{"compound": "trigonal AlInScN3", "space_group": "P3m1", "method": "LDA", "theoretical band-gap energy [eV]": 1.58}
{"compound": "In3GaTe2Se2", "space_group": "P3m1", "method": "HSEsol", "remark": "doubtful: the step to a band edge, which was taken from another method's bands, may not hold here", "theoretical band-gap energy [eV]": 0.18}
{"compound": "orthorhombic Ti3Ca2BaO9", "space_group": "Cmmm", "system": "at 6 GPa", "method": "r²SCAN", "theoretical band-gap energy [eV]": 2.31}
{"compound": "trigonal ordered In0.5Ga0.5P", "space_group": "P3m1", "system": "+4.5% biaxial strain in the (0001) plane, other dimensions held", "method": "PBE", "theoretical band-gap energy [eV]": 0.25, "lab value": "In0.5Ga0.5P (phase not stated): band gap = 1.83 eV (p-type)"}
{"compound": "delta-HAlO2", "space_group": "Pmn21", "method": "PBE0", "theoretical band-gap energy [eV]": 8.56}
{"compound": "hexagonal PdPt6Si2", "space_group": "P-62m", "method": "optB88-vdW", "theoretical band-gap energy [eV]": 0.00}
{"compound": "orthorhombic ZnHgPI", "space_group": "Pmm2", "system": "+1% biaxial strain in the (001) plane", "method": "HSE06@PBE", "theoretical band-gap energy [eV]": 2.09}
{"compound": "trigonal Sn2VS5Se", "space_group": "P3m1", "system": "-0.8% uniaxial strain along [1-100]", "method": "rev-vdW-DF2", "theoretical band-gap energy [eV]": 0.00}
{"compound": "tetragonal ordered BaZr0.5Ti0.5O3", "space_group": "P4/mmm", "method": "PBE0", "theoretical band-gap energy [eV]": 4.41, "lab value": "BaZr0.5Ti0.5O3 (alloy, Pm-3m): band gap = 3.3 eV (diffuse reflectance)"}
{"compound": "orthorhombic ordered Hf0.25Zr0.5Ti0.25O2", "space_group": "Pmm2", "method": "SCAN", "theoretical band-gap energy [eV]": 2.63}
{"compound": "marcasite-type RuAs2", "system": "+2.4% biaxial strain in the (001) plane, other dimensions held", "method": "GW (G0W0@PBE)", "theoretical band-gap energy [eV]": 0.71, "lab value": "unstrained RuAs2 (Pnnm): optical gap = 0.8 eV (300 K, direct, approximate)"}
{"compound": "rhombohedral Al2Se3", "space_group": "R-3c", "system": "on the lattice of Al2S3", "method": "GW (G0W0@PBE)", "theoretical band-gap energy [eV]": 2.41, "lab value": "unstrained Al2Se3 (wurtzite, P63mc): band gap = 3.1 eV (298 K)"}
{"compound": "cubic CoPtSi", "space_group": "F-43m", "method": "r²SCAN", "theoretical band-gap energy [eV]": 0.00}
{"compound": "rock salt InN", "system": "on the lattice of HfN", "method": "MS2", "theoretical band-gap energy [eV]": 0.82, "lab value": "unstrained InN (P63mc): band gap = 0.7 eV (approximate)"}
{"compound": "PbCdSSe", "space_group": "R3m", "method": "HSE06", "theoretical band-gap energy [eV]": 1.15}
{"compound": "trigonal ordered Mg0.5Cd0.5Se", "space_group": "P3m1", "method": "HSE06", "theoretical band-gap energy [eV]": 2.26}
{"compound": "monoclinic ordered W0.25Mo0.75", "space_group": "P2/m", "system": "-1.5% biaxial strain in the (001) plane", "method": "BLYP", "theoretical band-gap energy [eV]": 0.00}
{"compound": "AlN", "system": "+1.6% biaxial strain in the (10-10) plane, other dimensions held", "method": "HSE06", "theoretical band-gap energy [eV]": 5.29, "lab value": "unstrained AlN (hexagonal, P63mc): band gap = 6.28 eV (0 K)"}
{"compound": "GaTe", "system": "two-dimensional (2D) nanosheet, on the lattice of GaSe", "method": "HSE06", "theoretical band-gap energy [eV]": 1.54}
{"compound": "monoclinic SnCd4S6", "space_group": "Cc", "method": "r2SCAN+rVV10", "theoretical band-gap energy [eV]": 1.61}
{"compound": "monoclinic ordered Hf0.75Ti0.25O2", "space_group": "P2/m", "system": "at 3 GPa", "method": "GW (G0W0@PBEsol)", "theoretical band-gap energy [eV]": 4.07}
{"compound": "rock salt AgBr", "space_group": "Fm-3m", "method": "GW (G0W0@PBE)", "theoretical band-gap energy [eV]": 1.78, "lab value": "band gap = 2.7 eV (indirect)"}
{"compound": "WSeTe", "space_group": "Cm", "system": "+1.6% biaxial strain in the (001) plane", "method": "optB88-vdW", "theoretical band-gap energy [eV]": 0.69}
{"compound": "ordered InSe0.75S0.25", "system": "two-dimensional (2D) nanosheet, +0.8% biaxial strain in its plane", "method": "SCAN", "theoretical band-gap energy [eV]": 1.74}